Simulation summary

MnBi2Se2Te2 in R-3m, sheet, 2 layers / PW91 / electron affinity (EA): 4.35 eV
trigonal platinum disulfide (PtS₂) in P3̄m1, No. 164, two-dimensional structure, 1L / DFT (PBE) (remark: doubtful: it includes the strain energy of another functional's geometry) / E_form: -0.37 eV atom⁻¹
monoclinic ordered W₀.₅Mo₀.₅Se₂ in C2/m, No. 12, two-dimensional structure, 1L / HSE06@PBE / calculated band gap: 2.04 eV; vs experiment: W0.5Mo0.5Se2 (monolayer, P63/mmc): optical gap 1.57 eV (monolayer, 300 K, photoluminescence)
alpha-quartz SiO2 in P3121 / HSE06@PBE / calculated Eg (direct): 7.971 eV; vs experiment: SiO2 (P42/mnm): optical gap 8.75 eV (single crystal, 290 K, optical absorption threshold)
trigonal ordered W₀.₅Mo₀.₅SeTe in P3m1, No. 156, vanadium-on-W substitution, 1 in every 4 substituted / vdW-DF-cx (remark: doubtful: it includes the strain energy of another functional's geometry) / ΔE_sub: -0.70 eV
trigonal TiMoS₂Te₂ in P3m1, No. 156, Ga-on-Ti substitution, 1 in every 4 substituted / DFT-LDA (remark: doubtful: it includes the strain energy of another functional's geometry) / ΔE_sub: 2.32 eV
delafossite PdCoO₂ in R3̄m, No. 166 / DFT (PBEsol) / a-axis lattice constant: 2.815 Å / lattice parameter c: 17.69 Å / density: 8.097 g/cm3 / average nearest-neighbor distance ⟨dNN⟩: 1.912 Å / shortest interatomic distance: 1.884 Å; vs experiment: a = 2.83, c = 17.743 Å (delafossite)
lanthanum gallate (LaGaO₃), (100) thin film, ca. 8 Å thick / PBEsol+D3(BJ) / electron affinity (EA): 3.61 eV
trigonal ordered W₀.₅Mo₀.₅SSe in P3m1, No. 156 / r²SCAN+D3(BJ) / a-axis lattice constant: 3.232 Å / lattice parameter c: 25.42 Å
Sb2AsS2 in C2/m, neutral Sb vacancy (5-fold site), 30-atom cell / rSCAN / DOS near EF (about ±0.4 eV): 0.321 states/eV per atom
rutile vanadium dioxide in P4₂/mnm, No. 136 / DFT (PBEsol) / DOS near EF (about ±0.2 eV): 0.502 states/eV per atom / spin polarization near the Fermi level: 82.85 % / max. atomic spin moment ms: 1.014 μ_B
orthorhombic TiGeO₄ (100) in Imm2, No. 44, 3.7 Å thick film / DFT (PBEsol) / γ_surf: 0.39 J/m^2
tetragonal Sn₃ZnO₄ in I4mm, No. 107 / DFT-LDA (remark: doubtful: the cell is unstable against strain in DFT) / single-crystal elastic constant C11: 186.6 GPa / single-crystal elastic constant C12: 1.41 GPa / single-crystal elastic constant C13: 9.37 GPa / single-crystal elastic constant C33: 39.45 GPa / single-crystal elastic constant C44: 5.83 GPa
Sc2TiSiO7 in Cm, (010) surface, 4.3 Å film / DFT (PBE) / calculated Eg (direct): 3.380 eV
monoclinic ordered W₀.₇₅Mo₀.₂₅S₂ in Cm, No. 8, two-dimensional structure, N = 2 layers / DFT-LDA (remark: doubtful) / ionization potential: 5.47 eV
wurtzite aluminum phosphide (101̄0) in P6₃mc, No. 186, 16.6 Å thick film / HSE06@PBE / ionization potential: 6.13 eV
cubic Ti₃AlC in Pm3̄m, No. 221, neutral C-on-Al antisite defect, 35-atom simulation cell / DFT-LDA / DOS near EF (about ±0.4 eV): 0.665 states/eV per atom
B20 manganese monosilicide, neutral Mn-on-Si antisite defect, 32-atom simulation cell / DFT (PBEsol) (remark: doubtful) / DOS near EF (about ±0.4 eV): 0.783 states/eV per atom / spin polarization near the Fermi level: -20.87 % / total spin magnetic moment of the cell: 12.21 μ_B / max. atomic spin moment ms: 1.138 μ_B
TaNbC2 in R-3m, Mo substituting for Nb, 1 in 7 / DFT (PBE) / ΔE_sub: 1.40 eV
t-zirconium dioxide / DFT (PBE) (remark: doubtful) / directionally averaged hole effective mass (harmonic mean): 1.528 m₀
tetragonal ordered Sn₀.₅Si₀.₂₅Ge₀.₂₅C in P4̄m2, No. 115, neutral Si-on-Ge antisite defect, relative to the pure elements, supercell of 32 atoms / MACE-MPA-0 (machine-learned potential) / E_form: -1.22 eV
ZrGeTe in P4/nmm, (100) surface, 11.6 Å film / DFT (PBEsol) / average nearest-neighbor distance ⟨dNN⟩: 2.801 Å / distance between the top and bottom atomic planes of the slab: 9.966 Å / shortest interatomic distance: 2.641 Å
umangite (Cu₃Se₂), (100) slab, 9.4 Å thick film / DFT (PBEsol) / work function: 5.51 eV
Al₄TeSeSO, two-dimensional structure / r2SCAN meta-GGA / average nearest-neighbor distance ⟨dNN⟩: 2.194 Å / z_max − z_min of the atomic positions: 5.162 Å / a-axis lattice constant: 3.595 Å / b lattice parameter: 6.120 Å / average bond length from S to its 3 closest atoms: 2.293 Å / average bond length from O to its 3 closest atoms: 1.935 Å